Computed values

compound	symmetry	theory	result	lab value
Ca5Ni2N6	I4/mmm	DFT-r2SCAN	theoretical density 3.44 g/cc; energy above the convex hull of competing phases 57 meV/atom; atomization energy per atom 4.47 eV per atom; N(EF) 0.18 per eV per atom	-
marcasite FeTe2	-	DFT-PBE	computed minimum direct energy gap 0.63 eV	-
VAsO4	I41md	DFT-r2SCAN	formation energy per atom -1.89 eV per atom	-
P3O2Cl2F9	P1	r2SCAN+D4	formation energy per atom -2.42 eV per atom	-
CaTm2Se4	P2/m	r2SCAN+rVV10	mean atomic volume 27.1 A^3/atom	-
SrAs3	C2/m	r2SCAN+rVV10	theoretical density 4.88 g/cc; energy above the convex hull of competing phases 79 meV/atom; atomization energy per atom 3.45 eV per atom	-
MnSb2O6	P42/mnm	DFT-r2SCAN	magnetization M 0.00 μ_B/atom	MnSb2O6 (trigonal chiral layered, P321): saturation moment per atom 0.5444 μB (powder, in a saturating field, 2.4 K, pulsed-field magnetisation)
Cs2LiScBr6	P-3m1	diffusion Monte Carlo on cohesion (with LDA's fixed nodes)	atomisation energy per atom calculated with diffusion QMC 3.59 eV per atom	-
Na2MgSiS4	Pc	r2SCAN+rVV10	magnetization M 0.00 μ_B/atom	-
YSiBO5	P31	DFT-r2SCAN	theoretical density 4.12 g/cc; atomization energy per atom 6.87 eV per atom	-
BaMnS2	Cmcm	r2SCAN+rVV10	current spin polarization along the optimal direction 0.0 %; max. AM spin splitting 0.00 eV; average altermagnetic (AM) splitting of opposite-spin bands 0.000 eV; altermagnetic (AM) stabilisation energy ΔE = min(E_non-AM) − min(EAM) -65.3 meV per magnetic atom	-
Li3Al3Sb2As2	F-43m	DFT-r2SCAN	magnetization M 0.00 μ_B/atom	-